Computed values

AgO2 (space group Fd-3m) by PET-OMat-S (machine-learned potential) → volume per atom 16 Å3/atom
CoPd3Ge2Si2 (space group Pm), at 3 GPa by DFT-LDA → D(E) averaged from about 0.2 eV below to about 0.2 eV above E_F 0.282 states/eV per atom
Mg3Ag13 (space group P4mm), -3% (001) biaxial strain by PET-OMAD-S (machine-learned potential) → energy relative to the unstrained structure 11.19 meV/atom, average in-plane stress (σ_xx + σ_yy)/2 (tensile > 0) -3.362 GPa
BiVSe4 (space group Cmcm) by r2SCAN meta-GGA → direction-averaged hole mass m_h (harmonic mean) 1.017 mₑ
Se (space group P3_121), -1.5% (0001) biaxial strain by PBE+D3(BJ) → energy relative to the unstrained structure 1.112 meV/atom, average in-plane stress (σ_xx + σ_yy)/2 (tensile > 0) -0.504 GPa
ScGaO3 (space group C2/m), fixed InGaO3 cell by DFT (PBEsol) → mean nearest-neighbour (NN) spacing 1.978 Å, average Sc-site bond length (6 nearest neighbors) 2.158 Å
ordered LiTa0.5Nb0.5O3 (space group P4/m), 20 GPa by DFT (PBE) → CBM effective mass 0.46 mₑ
MnP-type NiSi (space group Pnma), -2% uniaxial strain along [001] by DFT (PBE) → cell length a 5.149 Å, b-axis lattice constant 3.429 Å, unit cell dimension c 5.491 Å, theoretical density 5.945 g/cm3, mean nearest-neighbour (NN) spacing 2.285 Å, minimum distance from Ni to its nearest neighbors 2.285 Å [experiment: NiSi (orthorhombic Pnma): a = 5.186, b = 3.331 Å (Pnma setting, powder XRD, on the paper's own axes); unstrained NiSi (Pnma): density 5.927 g/cm³ (X-ray)]
ordered Zr0.5Ti0.5I4 (space group C2), -0.5% (100) biaxial strain by SevenNet-l3i5+D3(BJ) (machine-learned potential) → energy relative to the unstrained structure 0.192 meV/atom, average in-plane stress (σ_xx + σ_yy)/2 (tensile > 0) -0.170 GPa
zinc-blende ZnSe (space group F-43m) by GW (G₀W₀@PBE) → calculated E_gap 2.4 eV [experiment: band gap 2.67 eV (cubic, 300 K)]
BeCd4Zn3S8 (space group Pm) by MACE-MPA-0+D3(BJ) (machine-learned potential) (remark: without LO-TO splitting) → highest phonon wavenumber at q = 0 (without LO–TO splitting) 507 1/cm
ordered Sn0.5Ge0.5 (space group C2/m), +2.25% (001) biaxial strain by DFT (PBEsol) (remark: without LO-TO splitting) → highest phonon wavenumber at q = 0 (without LO–TO splitting) 158 1/cm
CoSe (space group P6_3/mmc) by DFT (PBE) → theoretical density 7.821 g/cm3, mean nearest-neighbour (NN) spacing 2.454 Å, cell length a 3.606 Å, unit cell dimension c 5.201 Å, average Co-site bond length (6 nearest neighbors) 2.454 Å [experiment: density 7.65 g/cm³ (NiAs type), a = 3.63, c = 5.3 Å (NiAs type)]
ordered Cd0.5Zn0.5S0.5Se0.5 (space group P3m1) by MACE-MPA-0 (machine-learned potential) → volume per atom 25 Å3/atom
ordered Cd0.2Zn0.8Se (space group I-4m2) by DFT (PBEsol) → CBM effective mass 0.08 mₑ
BaSi2 (space group I4/mmm) by DFT-LDA → D(E) averaged from about 0.2 eV below to about 0.2 eV above E_F 0.396 states/eV per atom, average electron speed at the Fermi level 8.324 10⁵ m/s
ZrSi (space group Cmmm) by DFT (PBE) → formation energy from the elements -0.6 eV atom⁻¹ [experiment: ZrSi (phase not stated): formation enthalpy -155 kJ/mol (298 K)]
Sc3AlO6 (space group R3) by RPBE → c33 246.9 GPa, c44 83.30 GPa, Poisson's ratio (Voigt–Reuss–Hill average) 0.287, longitudinal sound velocity v_l (polycrystalline) 8.595 km/s, transverse elastic wave velocity in the polycrystal 4.700 km/s, Debye characteristic temperature from elastic data 696.0 K
ZrS2, isolated sheet by DFT (PBE) → ionisation energy 6.5 eV
Cd3Cu5 (space group Pmm2) by PET-MAD-S 1.6 (machine-learned potential) → volume per atom 15 Å3/atom
YScGaN3 (space group Imm2) by DFT-LDA → volume per atom 12 Å3/atom
Fe2CoNi (space group P4/mmm), [001] axis strained uniaxially by +0.5% by DFT-LDA → net magnetic moment μ 1.9 μB per atom
TiWMoAl (space group F-43m) by DFT (PBE) → c44 95.66 GPa, ħω_p (directional average) 3.543 eV, direction-averaged ρλ 12.08 10⁻¹⁶ Ω m², Poisson's ratio (Voigt–Reuss–Hill average) 0.401
Ga2AlP3 (space group P3m1), +1.2% (0001) biaxial strain by DFT (PBEsol) (remark: without LO-TO splitting) → highest phonon wavenumber at q = 0 (without LO–TO splitting) 457 1/cm